formula & symmetry & case & method & remark & top zone-centre optical mode [1/cm] & expt. \\
\hline
Nb$_3$WO$_8$ & Pm$\bar{3}$m, #221 & +0.8% uniaxial strain along [111] & r²SCAN & without LO-TO splitting & 551 & - \\
KAcTe$_2$ & P6$_3$/mmc, #194 & - & r²SCAN & without LO-TO splitting & 142 & - \\
lanthanum orthotantalate (LaTaO$_4$) & Cmc2$_1$, #36 & +3% biaxial strain in the (100) plane, other dimensions held & GGA-PBEsol & without LO-TO splitting & 806 & unstrained LaTaO4 (P21/c): highest zone-centre phonon 832 cm⁻¹ (polycrystal, 97.5% dense, infrared reflectivity fit) \\
InGa$_3$AlN$_5$ & R3m, #160 & -1.6% biaxial strain in the (0001) plane & HSE & without LO-TO splitting & 810 & - \\
calcium metaniobate (CaNb$_2$O$_6$) & C2/m, #12 & +1% biaxial strain in the (001) plane, other dimensions held & r²SCAN & without LO-TO splitting & 857 & unstrained CaNb2O6 (Pbcn): highest zone-centre phonon 904 cm⁻¹ (powder, FT-Raman at room temperature) \\
Sb$_4$Se$_3$ & R$\bar{3}$m, #166 & at 2 GPa & PET-OMat-S+D3(BJ) (machine-learned potential) & without LO-TO splitting & 193 & - \\
Sr$_3$Ga$_3$Ge$_2$SbO$_{14}$ & P321, #150 & - & r2SCAN+D3(BJ) & without LO-TO splitting & 840 & - \\
Ba$_2$RhPd & R3m, #160 & +2.25% uniaxial strain along [1-100], other dimensions held & PET-OMAD-S (machine-learned potential) & without LO-TO splitting & 172 & - \\
ScGaAl$_2$N$_4$ & Cmmm, #65 & +0.75% uniaxial strain along [100] & GGA-PBEsol & without LO-TO splitting & 732 & - \\
Ag$_2$Ni$_3$As & R$\bar{3}$m, #166 & - & MACE-MPA-0 (machine-learned potential) & without LO-TO splitting & 284 & - \\
Y$_2$MgAl & P4/mmm, #123 & - & PET-OMAD-S (machine-learned potential) & without LO-TO splitting & 236 & - \\
Sc$_3$Ni$_2$Zn & P4/mmm, #123 & - & MACE-MPA-0 (machine-learned potential) & without LO-TO splitting & 205 & - \\
Pt5Ge & C2/m & - & GGA-PBEsol & without LO-TO splitting & 241 & - \\
fluorite-type strontium dichloride & Fm$\bar{3}$m, #225 & +2.4% biaxial strain in the (111) plane & r²SCAN & without LO-TO splitting & 181 & - \\
TaAu5 & C2/m & at 3 GPa & GGA-PBEsol & without LO-TO splitting & 167 & - \\
ScPd$_2$Cu & I4/mmm, #139 & - & GGA-PBEsol & without LO-TO splitting & 230 & - \\